How well do first-principles methods describe MoP2O7 (Pa-3)?

Volume. Calculations give 14.2 Å³/atom with r²SCAN+U. In the lab it is 12.53 Å³/atom (diffraction).